TbV4Al8 in I4/mmm / PBE / cell volume per atom 16.7 Å^3/atom
Mo in Im-3m, +2.4% (001) biaxial strain / MEAM (force field) / cell volume per atom 16.1 Å^3/atom; vs measured: unstrained Mo (Im-3m): volume 15.57 Å³/atom (diffraction)
ZrS2 in P63/mmc / LDA / cell volume per atom 20.7 Å^3/atom
LiTlSnSb2 in P-4m2 / PBEsol (remark: doubtful: it includes the strain energy of another functional's geometry) / E_f -0.02 eV atom⁻¹
W2MoReS8 in P3m1, +1.6% (11-20) biaxial strain, out-of-plane dimension fixed / optB88-vdW / calculated band gap 0.00 eV
Ti7NbN8 in C2/m, uniaxial strain ε = +2% along [100] / PET-OMAD-S (machine-learned potential) / cell volume per atom 9.5 Å^3/atom
In2Ga4As5Sb in P3m1, +2% uniaxial strain along [11-20] / PBEsol / strain energy 2.547 meV atom⁻¹ / uniaxial tensile stress (negative in compression) 1.630 GPa
NbPI in P-6m2, lattice fixed to that of NbPBr / PBE+D3(BJ) / electronic density of states near the Fermi level (within about 0.2 eV) 0.383 states/eV per atom
TlAl2P3 in I-4m2 / PET-OMat-S (machine-learned potential) / cell volume per atom 23.0 Å^3/atom
CdMnO2 in Pmmm / PBE / lattice constant a 3.253 angstrom / cell length b 3.289 angstrom / lattice parameter c 4.655 angstrom / D_calc 6.647 g/cm³ / avg. NN distance r_NN 2.313 angstrom
ScAlO3 in R32, uniaxial strain ε = +0.5% along [0001] / PBEsol / strain energy 0.176 meV atom⁻¹ / uniaxial tensile stress (negative in compression) 1.273 GPa
CrTe2, 2D sheet, +4% in-plane uniaxial strain perpendicular to the shortest lattice vector, other dimensions fixed / PBEsol / total magnetic moment per atom 0.80 Bohr magnetons per atom
TiNiGeSi in Pm, uniaxial strain ε = +1% along [100] / PBE / cell volume per atom 14.6 Å^3/atom
Li2TaNbO6 in R-3, at 5 GPa / PET-OMat-S (machine-learned potential) / cell volume per atom 10.6 Å^3/atom
PdZnAl6 in Pmmm, uniaxial strain ε = -2% along [100] / PBEsol / electronic density of states near the Fermi level (within about 0.2 eV) 0.330 states/eV per atom / strain energy 1.275 meV atom⁻¹ / uniaxial tensile stress (negative in compression) -1.508 GPa
As4SeS in Pc / rev-vdW-DF2 / E_f 0.04 eV atom⁻¹
antifluorite Mg2Sn / HSE06 / calculated band gap 0.17 eV; vs measured: band gap 0.33 eV (antifluorite, 0 K)
EuAg4Cd8 in I4/mmm / PBE+U / total magnetic moment per atom 0.56 Bohr magnetons per atom
Y4MgZnS8 in F-43m, uniaxial strain ε = +0.75% along [111] / MACE-MPA-0 (machine-learned potential) / cell volume per atom 24.6 Å^3/atom
PdCuSn2 in P-3m1 / PBEsol / E_f -0.31 eV atom⁻¹
BaAl2ZrO6 in R32 / vdW-DF (remark: doubtful: it includes the strain energy of another functional's geometry) / E_f -3.09 eV atom⁻¹
PtSe2 in P-3m1, on the lattice of PtS2 / PBE+D3(BJ) / single-crystal elastic constant C33 153.7 GPa / single-crystal elastic constant C44 98.99 GPa / Poisson's ratio from the Hill-averaged bulk and shear moduli 0.314; vs measured: PtSe2 (layered, P-3m1): C33 31.8 GPa (film, low-frequency Raman and coherent phonon spectroscopy)
W3MoSe8 in Pmm2, +3% uniaxial strain along [010] / GFN1-xTB (tight binding) (remark: doubtful) / harmonic average of the effective mass of holes over crystal directions 1.203 m0
HfWTi2C4 in C2/m / SevenNet-0 (machine-learned potential) / lowest optical phonon frequency at Γ (imaginary shown as negative) 84.02 cm⁻¹
GeCrTe3, 2D sheet, +1.6% in-plane biaxial strain / rSCAN / E_vac − E_CBM 4.61 eV
Hg2ZnTe3 in C2 / r2SCAN+SOC (remark: without LO-TO splitting) / ω_max(Γ) 189 cm⁻¹
Pb4Zr2Sb2O13 in Imm2, under 9 GPa / r²SCAN / longest Zr bond length in the first coordination shell 2.084 angstrom / change in cell volume -5.487 %
AlB3N3P in Imm2 / PBE / calculated minimum direct band gap 2.190 eV
TiF2Cl2 in Cmmm, +1% (010) biaxial strain / r2SCAN+D3(BJ) / calculated band gap 1.58 eV
TaS4 in P4/mcc / PBE (remark: doubtful) / electronic density of states near the Fermi level (within about 0.2 eV) 0.235 states/eV per atom
TiCo in Pm-3m / PBEsol (remark: not the ground state) / maximum site-projected spin moment 0.750 μB
Zr3Se2S4 in P-1, -0.5% biaxial strain in the (001) plane / PBE+D3(BJ) / calculated band gap 0.36 eV